Volume: theory against experiment

Ca4Cu3Zn2P5 (P63/mmc): calculated: r²SCAN+rVV10 18.34 Å³/atom; r2SCAN 18.55 Å³/atom | expt.: 18.72 Å³/atom (diffraction)
Ho5Re2O12 (C2/m): calculated: r2SCAN 12.85 Å³/atom | expt.: 13.07 Å³/atom (diffraction)
TlO4Cl (F-43m): calculated: MACE-MPA-0 (machine-learned potential) 19.22 Å³/atom; SevenNet-l3i5 (machine-learned potential) 19.64 Å³/atom; LDA 16.13 Å³/atom; r2SCAN 17.92 Å³/atom; PBE 19.65 Å³/atom; PBEsol 17.91 Å³/atom; PET-OMAD-S (machine-learned potential) 18 Å³/atom | expt.: 18.36 Å³/atom (diffraction)
Mo15Se19 (R-3c): calculated: r2SCAN 23.36 Å³/atom | expt.: 22.53 Å³/atom (diffraction)
κ-Na2Si2O5: calculated: r2SCAN 12.93 Å³/atom | expt.: 13.07 Å³/atom (diffraction)
Sc3TlB (Pm-3m): calculated: PET-OMAD-S (machine-learned potential) 19.82 Å³/atom; r²SCAN+rVV10 20.24 Å³/atom; PBEsol 19.88 Å³/atom; r2SCAN 20.42 Å³/atom; PBE 20.65 Å³/atom; LDA 19.19 Å³/atom; PET-OMat-S (machine-learned potential) 20.66 Å³/atom; MS2 20.51 Å³/atom | expt.: 18.47 Å³/atom (diffraction)
SmCuGa3 (I4mm): calculated: r2SCAN 17.98 Å³/atom | expt.: 18.13 Å³/atom (293 K, diffraction)
Rb2Cr2O7 (P21/c): calculated: r2SCAN 18.16 Å³/atom | expt.: 18.22 Å³/atom (diffraction)
YbMgAu (Pnma): calculated: r2SCAN 22.72 Å³/atom | expt.: 23.21 Å³/atom (diffraction)
C4H4N6 (Fdd2): calculated: r²SCAN+rVV10 10.18 Å³/atom | expt.: 10.66 Å³/atom (173 K, diffraction)
KC4O3N2H4Br (P21/c): calculated: r²SCAN+rVV10 12.3 Å³/atom; r2SCAN 12.95 Å³/atom | expt.: 12.91 Å³/atom (298 K, diffraction)
Yb2Ge (Pnma): calculated: r2SCAN 25.73 Å³/atom | expt.: 27.43 Å³/atom (diffraction)
Ag3AsS3 (C2/c): calculated: HSE06 22.54 Å³/atom; r2SCAN 21.73 Å³/atom; LDA 19.69 Å³/atom; SevenNet-0 (machine-learned potential) 22.79 Å³/atom | expt.: 21.53 Å³/atom (diffraction); 21.45 Å³/atom (diffraction)
C2H8N8O6 (P-1): calculated: r²SCAN+rVV10 8.59 Å³/atom | expt.: 8.94 Å³/atom (153 K, diffraction)
α-CdSO4: calculated: RPBE 13.96 Å³/atom; r2SCAN 12.24 Å³/atom; HSE06 12.62 Å³/atom; PBE 13.06 Å³/atom; PBE0 12.59 Å³/atom; LDA 11.6 Å³/atom; PBEsol 12.27 Å³/atom; PET-OMATPES (a learned potential that was trained on r²SCAN), at its own relaxed structure and not DFT's 12.23 Å³/atom | expt.: 12.12 Å³/atom (diffraction)
Y3Au3Sb4 (I-43d): calculated: PET-MAD-S 1.6 (machine-learned potential) 24.27 Å³/atom; r2SCAN 24.31 Å³/atom; PBE 24.62 Å³/atom; r²SCAN0 24 Å³/atom; HSE06 24.11 Å³/atom; r²SCAN+rVV10 23.97 Å³/atom; PBEsol 23.51 Å³/atom | expt.: 23.66 Å³/atom (diffraction)